Formula	Space group	Case	Theory	Remark	Result	experimental value
trigonal TaW<sub>2</sub>MoN<sub>4</sub>	P-3m1, trigonal	biaxial ε<sub>∥</sub> = -2.4%, (0001) plane	GGA-PBEsol	-	volume per atom 10 Å^3/atom	-
defect chalcopyrite HgIn<sub>2</sub>Se<sub>4</sub>	-	biaxial ε<sub>∥</sub> = -1.5%, (001) plane	GGA-PBE	-	frequency of the lowest Γ-point optical mode (negative values denote imaginary frequencies) 43.62 cm⁻¹	-
Mn2FeCo	P4mm	+1.5% biaxial strain in the (110) plane	GGA-PBE	-	volume per atom 12 Å^3/atom	-
HfZrN2	Fdd2	-	GGA-PBE	-	mean density of states in a window of roughly ±0.4 eV centred on E<sub>F</sub> 0.264 states/eV per atom; ΔE relative to the P-6m2 configuration 0.723 meV atom⁻¹	-
Pb6O	P-31c	-	TPSS	-	volume per atom 27 Å^3/atom	-
triclinic La<sub>2</sub>FeCoO<sub>6</sub>	P-1, triclinic	-	MACE-MPA-0 (machine-learned potential)	-	frequency of the lowest Γ-point optical mode (negative values denote imaginary frequencies) 75.76 cm⁻¹	-
orthorhombic HfSiO<sub>4</sub>	Cmmm, orthorhombic	biaxial ε<sub>∥</sub> = -2.4%, (100) plane	HSE06@PBE	-	theoretical band gap 3.6 eV	unstrained HfSiO4 (amorphous): band gap 6.0 eV
trigonal ordered Cd<sub>0.5</sub>Zn<sub>0.5</sub>S	P3m1, trigonal	-	GW (G₀W₀@PBE)	-	theoretical minimum direct band gap 2.272 eV	-
orthorhombic InSc<sub>2</sub>N<sub>3</sub>	Cmc2<sub>1</sub>, orthorhombic	at the lattice parameters of InGa<sub>2</sub>N<sub>3</sub>	LDA	-	m<sub>e</sub>* 0.57 m_0	-
rhombohedral PbSi<sub>4</sub>C<sub>3</sub>Ge<sub>2</sub>	R3m, rhombohedral	-	GFN1-xTB (tight binding)	-	mean density of states in a window of roughly ±0.2 eV centred on E<sub>F</sub> 0.159 states/eV per atom	-
BaPbSn2O6	P4/mmm	-	r²SCAN	-	formation energy -2.0 eV/atom	-
trigonal Rh<sub>2</sub>Ni	P-3m1, trigonal	-	LDA	-	magnetic moment per atom 0.1 μB per atom	-
hexagonal SrAgAs	P6<sub>3</sub>/mmc, hexagonal	-	LDA	-	shear modulus (VRH average) 38.20 GPa; VRH Young's modulus 95.22 GPa; stiffness matrix element C11 148.9 GPa; stiffness matrix element C12 57.22 GPa; stiffness matrix element C13 31.15 GPa; stiffness matrix element C33 72.44 GPa	-
rhombohedral Zn<sub>2</sub>InAl<sub>3</sub>O<sub>8</sub>	R-3m, rhombohedral	-	GGA-PBEsol	-	volumetric mass density 5.258 g/cm3; mean nearest-neighbor separation 1.947 Å; lattice parameter a 5.795 Å; cell parameter along the c axis 14.81 Å; avg. NN distance at the In site (6 neighbors) 2.119 Å	-
hexagonal MgSnSSe	P-6m2, hexagonal	under 6 GPa	rev-vdW-DF2	-	relative volume change -17.44 %	-
TiSnS4	P-3m1	-0.8% biaxial strain in the (0001) plane	PBE+D3(BJ)	-	volume per atom 20 Å^3/atom	-
MgSiN2	R3m	+1.5% biaxial strain in the (0001) plane	GGA-PBE	-	frequency of the lowest Γ-point optical mode (negative values denote imaginary frequencies) 208.8 cm⁻¹	-
tetragonal Ni<sub>6</sub>GaSi	P4/mmm, tetragonal	-	LDA	-	lattice parameter a 3.463 Å; cell parameter along the c axis 6.921 Å; volumetric mass density 9.002 g/cm3; mean nearest-neighbor separation 2.421 Å; minimum distance from Ga to its nearest neighbors 2.449 Å; d<sub>max</sub> from Ga to its first coordination shell 2.484 Å	-
orthorhombic InAl<sub>3</sub>P<sub>2</sub>As<sub>2</sub>	Pmm2, orthorhombic	-1.6% uniaxial strain parallel to [100]	r²SCAN	-	lattice parameter a 3.941 Å; b 4.019 Å; cell parameter along the c axis 11.46 Å; volumetric mass density 3.729 g/cm3; mean nearest-neighbor separation 2.419 Å; minimum distance from As to its nearest neighbors 2.442 Å	-
monoclinic Ga<sub>2</sub>Al<sub>2</sub>P<sub>3</sub>As	Pm, monoclinic	biaxial ε<sub>∥</sub> = +2.4%, (100) plane	rSCAN	-	hole effective mass (harmonic mean over directions) 0.269 m_0; total energy per atom referenced to zero strain 14.22 meV atom⁻¹; mean in-plane stress σ<sub>∥</sub> (positive = tensile) 4.393 GPa	-
hexagonal-diamond Ge	P63/mmc	+1.5% shear strain between [1-100] and [0001]	r²SCAN	without LO-TO splitting	ω<sub>max</sub>(Γ) 299 cm⁻¹	unstrained Ge (4-layer polytype, P63/mmc): highest zone-centre phonon 299 cm⁻¹ (powder, Raman)
trigonal K<sub>2</sub>PtC<sub>2</sub>	P-3m1, trigonal	(0001) biaxial strain, ε<sub>∥</sub> = +2%, ε<sub>⊥</sub> = 0	GLLB-SC	doubtful: the differences between the cells may be largely numerical noise or rounding	m<sub>e</sub>* 0.37 m_0	-
Mg6SSe4Te	P3m1	-	GGA-PBE	-	hole effective mass (harmonic mean over directions) 0.513 m_0; shear modulus (VRH average) 15.31 GPa; VRH Young's modulus 41.14 GPa; stiffness matrix element C11 66.22 GPa; stiffness matrix element C12 35.43 GPa	-
NbIr	P4/mmm	-	GGA-PBEsol	-	formation energy -0.5 eV/atom	-